DFT results

Within vdW-DF3-opt2, FeSi-type osmium monosilicide (space group P2₁3, cubic) is found to have a lattice parameter along the a axis of 4.776 Å. As measured, OsSi (P213) has a = 4.727 Å (experimental value quoted from Göransson et al.).
Within HSE06+D3, chalcopyrite copper indium selenide is found to have a lattice parameter along the a axis of 5.735 Å and a length of lattice vector c of 11.556 Å. Experimentally, it has a = 5.782, c = 11.564 Å (chalcopyrite).
Within vdW-DF3-opt2, GdRh2Si2 (space group I4/mmm) is found to have a lattice parameter along the a axis of 4.050 Å and a length of lattice vector c of 10.006 Å. As measured, GdRh2Si2 (I4/mmm) has a = 4.042, c = 9.986 Å (ThCr2Si2-type tetragonal, powder X-ray diffraction).
Within LAK, CsCl-type CdTm (space group Pm3̄m, cubic) is found to have a lattice parameter along the a axis of 3.745 Å. In the lab, it shows a = 3.66 Å.
Within revPBE, cubic perovskite potassium trifluorozincate is found to have a lattice parameter along the a axis of 4.190 Å. In the lab, KZnF3 (Pm-3m) shows a = 4.05 Å.
ZnDyCsTe₃ (space group Cmcm, orthorhombic) was studied in optB86b-vdW, where its lattice parameter along the a axis equals 4.374 Å, its b lattice parameter equals 16.689 Å and its length of lattice vector c equals 11.582 Å. As measured, it has a = 4.384, b = 16.709, c = 11.619 Å (153 K, diffraction, on the paper's own axes).
Within r2SCAN, Mg₇Si₄O₁₆H₂ (space group C2, monoclinic) is found to have a lattice parameter along the a axis of 10.173 Å, a b lattice parameter of 11.580 Å, a length of lattice vector c of 5.660 Å and a lattice angle β of 126.38 degrees.
Within r²SCAN+rVV10, vanadium trichloride (space group R3̄, rhombohedral) is found to have a lattice parameter along the a axis of 6.068 Å and a length of lattice vector c of 17.268 Å. In experiments on it, a = 6.01, c = 17.34 Å (single crystal).
Within r2SCAN, Hg₃Cs₂S₄ (space group Ibam, orthorhombic) is found to have a lattice parameter along the a axis of 6.342 Å, a b lattice parameter of 11.797 Å and a length of lattice vector c of 14.575 Å. As measured, it has a = 6.278, b = 11.601, c = 14.431 Å (293 K, diffraction, on the paper's own axes).
Within revPBE+D3, HfAu (space group P4/nmm) is found to have a lattice parameter along the a axis of 3.458 Å and a length of lattice vector c of 6.295 Å. Experimentally, HfAu (P4/nmm) has a = 3.46 Å (TiCu type (B11)).
La2O2Te (space group I4/mmm) was studied in rVV10, where its lattice parameter along the a axis equals 4.165 Å and its length of lattice vector c equals 13.225 Å. Experimentally, it has a = 4.119, c = 13.085 Å (powder X-ray diffraction).
Within optB88-vdW, CuP2 (space group P21/c) is found to have a lattice parameter along the a axis of 5.814 Å, a b lattice parameter of 4.853 Å, a length of lattice vector c of 7.586 Å and a lattice angle β of 112.41 degrees. When it is measured, a = 5.8, b = 4.806, c = 7.526 Å (X-ray diffraction, on the paper's own axes).